Calculated properties

Within G0W0 from r2SCAN, BeGeN2 (#33) is found to have a calculated band gap by G0W0 of 5.52 eV. In the lab, BeGeN2 (Pmc21) shows a band gap of 4.9 eV (powder, diffuse reflectance).
Within HSE06+D3, Ga2TeSe (R3m) is found to have a formation energy of -0.50 eV per atom.